Calculated properties

CuBe2GaTe4 in I-42m
functional: HSE06+D3
computed band gap: 1.53 eV

TlCuTiSe3 in P2_1/m
functional: hybrid DFT (HSE06)
computed band gap: 0.93 eV

Cd4Te3Se in Pmm2
functional: HSEsol
computed band gap: 1.31 eV

K2Zn3O4 in C2/c
functional: hybrid DFT (HSE06)
computed band gap: 3.12 eV

BiCd2O2(AsO4) in Cmc2_1
functional: DFT (r2SCAN)
computed band gap: 2.78 eV

Cd2SeS in Pna2_1
functional: hybrid DFT (HSE06)
computed band gap: 1.84 eV

Sc4RhIn in F-43m
functional: DFT (PBEsol)
computed band gap: 0.00 eV

Cu3Mn3O8 in P4_32_12
functional: r2SCAN+U
computed band gap: 0.42 eV

KMgBO3 in P2_13
functional: hybrid DFT (HSE06)
computed band gap: 6.23 eV

BiGaTeO6 in P312
functional: G0W0 with spin-orbit coupling
computed band gap: 3.66 eV
lab value: band gap 3.49 eV (298 K, UV-vis diffuse reflectance)

ScBr2Cl in C2/m
functional: HSE06+D3
computed band gap: 4.08 eV

Zr2Fe3Ir in R-3m
functional: DFT (r2SCAN)
computed band gap: 0.00 eV

AgAl3As2Te2 in P-4m2
functional: hybrid DFT (HSE06)
computed band gap: 1.55 eV

Mg3Ag2Ga9 in Immm
functional: DFT (r2SCAN)
computed band gap: 0.00 eV

ErFe4Ge2 in Pnnm
functional: DFT (r2SCAN)
remark: 4f levels left out
computed band gap: 0.00 eV

Cu2MgIn2S5 in Cm
functional: hybrid DFT (HSE06)
computed band gap: 1.24 eV

KTlSiSe3 in C2/m
functional: G0W0 with spin-orbit coupling
computed band gap: 3.09 eV

TlIBr in Pnna
functional: hybrid DFT (HSE06)
computed band gap: 1.92 eV

Rb2GeBr2F4 in I4/mmm
functional: hybrid DFT (HSE06)
computed band gap: 5.04 eV

Ti2WPd in P4/mmm
functional: DFT (r2SCAN)
computed band gap: 0.00 eV

Ba4ZrO6 in R-3c
functional: hybrid DFT (HSE06)
computed band gap: 4.58 eV

B2 ScIr in Pm-3m
functional: DFT (r2SCAN)
computed band gap: 0.00 eV

WTe3O12 in R-3
functional: hybrid DFT (HSE06)
computed band gap: 3.47 eV

LaAuO2 in R-3m
functional: hybrid DFT (HSE06)
computed band gap: 3.76 eV